{"compound": "ordered InP0.8Sb0.2", "system": "(010) thin film, film thickness ~11 Å, {110}-oriented with respect to the parent cubic axes, As in place of the outermost P", "method": "hybrid DFT (HSE06)", "calculated lowest direct bandgap [eV]": 1.127}
{"compound": "MoNCl3", "space_group": "No. 2", "method": "vdW-DF2", "calculated lowest direct bandgap [eV]": 1.555}
{"compound": "InGa3PAs3", "space_group": "R3m", "system": "(11-20) surface, 6.1 Å film", "method": "SOGGA", "calculated lowest direct bandgap [eV]": 0.590}
{"compound": "anti-PbCl2-type Cs2S(001)", "system": "slab thickness = 15.4 Å", "method": "DFT (PBEsol)", "calculated lowest direct bandgap [eV]": 1.845}
{"compound": "SrAlSiH", "system": "(11-20) thin film, ~8 Å thick, outermost H replaced by Br", "method": "DFT (PBEsol)", "calculated lowest direct bandgap [eV]": 0.953}
{"compound": "In2Ga2BAs5(100)", "space_group": "No. 119", "system": "slab thickness = 5.9 Å", "method": "HISS", "remark": "doubtful: the gap is so narrow that the bands may be crossed or inverted", "calculated lowest direct bandgap [eV]": 0.411}
{"compound": "HgPtCl6", "space_group": "C2/m", "system": "sheet, 2 layers", "method": "DFT-LDA", "calculated lowest direct bandgap [eV]": 1.167}
{"compound": "Sn2O3", "space_group": "No. 148", "method": "hybrid DFT (HSE06)", "calculated lowest direct bandgap [eV]": 3.502, "direction-averaged hole mass mh (harmonic mean) [m_0]": 0.612}
{"compound": "Na2Tl3Br5", "space_group": "C2/m", "method": "GW (G0W0@r2SCAN)", "calculated lowest direct bandgap [eV]": 4.470}
{"compound": "MgSbSe2I", "space_group": "C2/m", "system": "(100) surface, 13.2 Å film", "method": "HSEsol", "calculated lowest direct bandgap [eV]": 1.578}
{"compound": "SrPbSe2", "space_group": "P4/mmm", "system": "(110) surface, 9.2 Å film", "method": "DFT-LDA", "calculated lowest direct bandgap [eV]": 0.910}
{"compound": "Cs2CuAuCl2Br4", "space_group": "No. 139", "method": "hybrid DFT (HSE06)", "calculated lowest direct bandgap [eV]": 1.435}
{"compound": "BaAsF", "space_group": "C2/m", "system": "(010) surface, 6.7 Å film", "method": "DFT (r2SCAN)", "calculated lowest direct bandgap [eV]": 0.701}
{"compound": "MgMn2O8", "space_group": "No. 164", "system": "free-standing 2D crystal, 3L", "method": "mTASK", "calculated lowest direct bandgap [eV]": 2.350}
{"compound": "InTaO3", "space_group": "C2/m", "system": "(100) surface, 9.5 Å film", "method": "hybrid DFT (HSE06)", "calculated lowest direct bandgap [eV]": 1.536}
{"compound": "LiSnBr3", "space_group": "No. 36", "system": "free-standing 2D crystal, layer count 1", "method": "vdW-DF2", "calculated lowest direct bandgap [eV]": 2.936}
{"compound": "Bi2Se2Te", "space_group": "Immm", "system": "(100) surface, 12.7 Å film", "method": "hybrid DFT (HSE06)", "calculated lowest direct bandgap [eV]": 1.467, "expt.": "bulk Bi2Se2Te (alloy, R-3m): band gap = 0.25 eV (ARPES at 10-80 K)"}
{"compound": "CuSnSbSe3(001)", "space_group": "No. 11", "system": "slab thickness = 8.7 Å", "method": "DFT (r2SCAN)", "calculated lowest direct bandgap [eV]": 0.857}
{"compound": "HgZn2S3(010)", "space_group": "No. 43", "system": "slab thickness = 5.9 Å", "method": "hybrid DFT (HSE06)", "calculated lowest direct bandgap [eV]": 2.840}
{"compound": "BiAs3(0001)", "space_group": "No. 166", "system": "slab thickness = 3.7 Å", "method": "hybrid DFT (HSE06)", "calculated lowest direct bandgap [eV]": 1.416}
{"compound": "TiTcCoSn", "space_group": "No. 216", "method": "hybrid DFT (HSE06)", "calculated lowest direct bandgap [eV]": 0.774}
{"compound": "Sr2Sb2Te", "system": "(101) thin film, film thickness ~12 Å, plane indexed on the ordered lattice, Bi replacing the outermost Sb atoms", "method": "hybrid DFT (HSE06)", "calculated lowest direct bandgap [eV]": 0.536}
{"compound": "m-LaNbO4(110)", "system": "slab thickness = 4.9 Å", "method": "hybrid DFT (HSE06)", "calculated lowest direct bandgap [eV]": 5.769, "expt.": "LaNbO4 (C2/c): optical gap = 4.35 eV (from a fit that allows for excitons, at an unstated temperature, by diffuse reflectance, on a powder)"}
{"compound": "ordered Mg0.25Hg0.75S0.75Se0.25", "space_group": "No. 160", "method": "hybrid DFT (HSE06)", "calculated lowest direct bandgap [eV]": 0.490}
{"compound": "ordered Mg0.5Cd0.5S0.5Se0.5(100)", "space_group": "No. 31", "system": "slab thickness = 10.4 Å", "method": "sX-LDA", "calculated lowest direct bandgap [eV]": 2.791}
{"compound": "ScNbO4(110)", "space_group": "No. 12", "system": "slab thickness = 7.4 Å", "method": "HISS+SOC", "calculated lowest direct bandgap [eV]": 6.299, "expt.": "bulk ScNbO4 (monoclinic wolframite-type, P2/c): band gap = 4.8 eV (powder, UV-vis diffuse reflectance)"}
{"compound": "BaSrPtO3(100)", "space_group": "No. 12", "system": "slab thickness = 19.4 Å", "method": "DFT (PBEsol)", "calculated lowest direct bandgap [eV]": 0.685}
{"compound": "SrCa2Te3(11-20)", "space_group": "No. 164", "system": "slab thickness = 13.6 Å", "method": "DFT-LDA", "calculated lowest direct bandgap [eV]": 1.721}
{"compound": "rhombohedral InSe", "system": "free-standing 2D crystal, 2L", "method": "HSE06+D3", "calculated lowest direct bandgap [eV]": 1.862, "direction-averaged hole mass mh (harmonic mean) [m_0]": 3.572, "expt.": "bulk InSe (rhombohedral, R3m): smallest direct gap = 1.35 eV"}
{"compound": "Cs3K2AuAs2", "system": "(11-20) thin film, film thickness ~9 Å, plane indexed on the ordered lattice, Ag replacing the outermost Au atoms", "method": "HISS+SOC", "calculated lowest direct bandgap [eV]": 0.770}
{"compound": "Ba2Zn2PAsO(010)", "space_group": "No. 8", "system": "slab thickness = 8.1 Å", "method": "GAM", "calculated lowest direct bandgap [eV]": 0.918}
{"compound": "A-type Y2O3(10-11)", "system": "slab thickness = 22.1 Å", "method": "hybrid DFT (HSE06)", "calculated lowest direct bandgap [eV]": 1.389, "expt.": "bulk Y2O3 (cubic, Ia-3): band gap = 5.6 eV"}